## alpha-strontium metasilicate in C2/c
MACE-MPA-0 (machine-learned potential) results
mean atomic volume: 15 Å³/atom
measured: volume 14.92 Å³/atom (293 K, diffraction)